At the PBE+U level, GdIr4Ge12 (Im-3) shows a volume of 19.3 A^3/atom.
In the lab, ScIn3 (Pm-3m) shows a volume of 22.18 Å³/atom (diffraction). According to PET-OMAD-S (machine-learned potential), AuCu3-type ScIn3 (Pm-3m) has a volume of 22.0 A^3/atom.
At the DFT (PBE) level, C5 Si3 Ti2 (R3m) (+1.5% biaxial strain in the (0001) plane) shows a volume of 11.8 A^3/atom.
At the DFT (PBEsol) level, ordered InP0.5As0.25Sb0.25 (P-4m2) (-0.75% biaxial strain in the (001) plane) shows a volume of 28.1 A^3/atom.
At the DFT (PBEsol) level, Ag1 Al1 Cu2 (P3m1) (at 5 GPa) shows a volume of 13.1 A^3/atom.
Measurements on unstrained SiO2 (C2221) find a volume of 15.08 Å³/atom (diffraction). According to Vashishta (force field), orthorhombic tridymite (SiO2) (C222_1) (+1.5% biaxial strain in the (001) plane) has a volume of 14.8 A^3/atom.
According to DFT (PBEsol), Bi1 In2 Sb1 (P2_1/m) (+1.6% biaxial strain in the (001) plane) has a volume of 28.9 A^3/atom.
In experiments on unstrained NiSi2 (Fm-3m), the volume is 13.17 Å³/atom (diffraction). According to DFT (PBE), NiSi2 (Fm-3m) (+1.2% uniaxial strain along [001]) has a volume of 13.5 A^3/atom.
At the MACE-MPA-0+D3(BJ) (machine-learned potential) level, Br1 Cl1 V1 (Cm) (+1% uniaxial strain along [100]) shows a volume of 23.2 A^3/atom.
According to DFT (PBEsol), ordered In0.5Al0.5P0.5Sb0.5 (R3m) (-1.2% biaxial strain in the (0001) plane) has a volume of 26.6 A^3/atom.
At the PET-OMAD-S (machine-learned potential) level, Ge3 Si2 Sn1 (P3m1) shows a volume of 23.5 A^3/atom.
According to PET-OMat-S (machine-learned potential), CrFeO3 (R32) (+1.5% biaxial strain in the (11-20) plane) has a volume of 10.6 A^3/atom.
At the DFT (PBE) level, Mo1 N2 Nb1 (P-3m1) shows a volume of 10.6 A^3/atom.
According to GFN1-xTB (tight binding), CuAu-ordered GaP0.5As0.5 has a volume of 23.2 A^3/atom.
At the SevenNet-l3i5 (machine-learned potential) level, As1 Ga1 In2 N4 (I-4) shows a volume of 14.4 A^3/atom.
Measurements on unstrained PdSe2 (Pbca) find a volume of 21.20 Å³/atom (diffraction). At the DFT (PBE) level, cubic PdSe2 (+0.8% biaxial strain in the (111) plane) shows a volume of 20.7 A^3/atom.